According to PET-OMat-S (machine-learned potential), rutile molybdenum(IV) oxide (at 5 GPa, starting from the P-421m structure) has a H − H_rutile of 0.000 meV per atom.

According to HSE06@PBE, cubic cesium hexaiodoplatinate(IV) [Fm-3m] has a calculated band gap of 1.27 eV. Measurements on it find a band gap of 1.3 eV (powder, experimental gap).

According to r²SCAN, FeSbO4 [F222] (+2.4% biaxial strain in the (100) plane) has a d_max from Sb to its first coordination shell of 2.022 Å and a strain component in the direction normal to (100) of -1.198 %.

At the LDA level, SnHgSTe [Pmm2] (remark: without LO-TO splitting) shows a top zone-centre optical mode of 211 1/cm.

At the PET-MAD-S 1.6 (machine-learned potential) level, cubic calcium difluoride [Fm-3m] (biaxial ε_∥ = +0.5%, (111) plane) shows an E(ε) − E(0) of 0.237 meV per atom and a mean in-plane normal stress in the tension-positive convention of 0.524 GPa.

At the PBE level, trigonal Hg2STe [P3m1] shows an incompressibility of 41 GPa.

According to GFN1-xTB (tight binding), orthorhombic AlB6N7 [Fmm2] has an atomic volume of 10.2 Å3/atom.

According to PBEsol, cubic nickel [Fm-3m] has an incompressibility of 227 GPa. When it is measured, the bulk modulus is 180 GPa (fcc, approximate value).

At the PBEsol level, Sr2ZrMnO6 [P4/mmm] shows a net magnetic moment μ of 0.30 μB per atom.

At the PBEsol level, cubic Al4CdMgO8 [F-43m] shows a reciprocal of the direction-averaged inverse hole effective mass of 1.066 m_e.

At the PBE level, monoclinic yttrium orthoniobate [P21/c] (fixed InNbO4 cell) shows a calculated lowest direct bandgap of 2.693 eV. When unstrained YNbO4 (monoclinic fergusonite, C2/c) is measured, the band gap is 4.56 eV (powder, 300 K, diffuse reflectance).

According to HSE06@PBE, tetragonal AlGa2N3 [I-4m2] (sheared by +3% between the [100] and [001] axes) has a calculated band gap of 3.68 eV. Experiment gives AlGa2N3 (alloy, P63mc) a band gap of 4.09 eV (film, photoluminescence peak).

At the r²SCAN level, orthorhombic HfSnSi2Se8 [Pmmm] shows a near-Fermi-level density of states (DOS, window half-width ≈ 0.4 eV) of 0.251 states/eV per atom.

According to vdW-DF2, Ru2B3 [P63/mmc] has a near-Fermi-level density of states (DOS, window half-width ≈ 0.2 eV) of 0.242 states/eV per atom.

At the PBE level, tetragonal MoRu [P4/mmm] shows an atomic volume of 14.8 Å3/atom.

According to r²SCAN+rVV10, orthorhombic aluminum oxide chloride [Pmmn] (remark: without LO-TO splitting) has a top zone-centre optical mode of 827 1/cm.

According to r²SCAN, cubic Cu2AgSb [F-43m] (under an applied pressure of 2 GPa) has an atomic volume of 16.3 Å3/atom.

At the PBE level, orthorhombic lithium selenogallate [Fdd2] shows an atomic volume of 24.2 Å3/atom. Experimentally, LiGaSe2 (Pna21) has a volume of 22.98 Å³/atom (diffraction).

According to PBE, fcc metallic rhodium has an atomic volume of 14.1 Å3/atom. Measurements on Rh (Fm-3m) find a volume of 13.75 Å³/atom (diffraction).

At the PBEsol level, monoclinic MoZrO4 [P21] (uniaxial [001] strain of +1.5%) shows a near-Fermi-level density of states (DOS, window half-width ≈ 0.4 eV) of 0.382 states/eV per atom, an E(ε) − E(0) of 1.486 meV per atom and a uniaxial stress σ (positive in tension) of 3.270 GPa.

According to PBEsol, CrVO4-type PVO4 [Cmcm] (-1.2% uniaxial strain along [100]) (remark: not the ground state) has a largest local magnetic moment (spin contribution) of 1.505 μB. In the lab, unstrained PVO4 (Cmcm) shows an ordered moment of 0.8 μB (for V, 2 K, neutron powder diffraction).

At the PBE level, rhombohedral Zr4HfC2O3 [R-3m] shows a near-Fermi-level density of states (DOS, window half-width ≈ 0.2 eV) of 0.406 states/eV per atom.

According to SevenNet-0 (machine-learned potential), monoclinic V3Bi3N8 [Pm] (uniaxial [100] strain of -1.2%) has an E(ε) − E(0) of 0.205 meV per atom and a uniaxial stress σ (positive in tension) of -0.331 GPa.

At the PET-OMAD-S (machine-learned potential) level, HfZr5N6 [C2/m] (+1% biaxial strain in the (100) plane) shows an atomic volume of 11.9 Å3/atom.

At the PBE+D3(BJ) level, orthorhombic Ag2Cs2Br3Cl3 [Fmm2] shows a heat of formation of -1.18 eV/atom.

At the PBEsol level, tetragonal GaCr2 [I4/mmm] (remark: without LO-TO splitting) shows a top zone-centre optical mode of 368 1/cm.

According to PBEsol, TiTaC2 [Pmmn] (+1.5% shear strain between [001] and [100]) (remark: without LO-TO splitting) has a top zone-centre optical mode of 681 1/cm.

According to PBEsol, orthorhombic Sn2GeSiO8 [Cmm2] has a m_e* of 0.23 m_e.

According to AM05, orthorhombic IrMo3 [Pmm2] has a calculated band gap of 0.00 eV. When IrMo3 (Pm-3n) is measured, the band gap is 0 eV (a metal, no gap).

According to LDA, orthorhombic TaTiSiGe [Pmmm] (biaxial ε_∥ = -4.5%, (001) plane) (remark: doubtful: the average over energy may be far from the value at the Fermi level itself, and can even change the other way) has a near-Fermi-level density of states (DOS, window half-width ≈ 0.2 eV) of 0.541 states/eV per atom.

At the LDA level, hexagonal Fe3SSe2 [P63/mmc] (remark: doubtful: it includes the strain energy of another functional's geometry) shows a heat of formation of -0.14 eV/atom.

At the PBE level, hexagonal Ga3Pd2La [P6/mmm] shows a heat of formation of -0.76 eV/atom.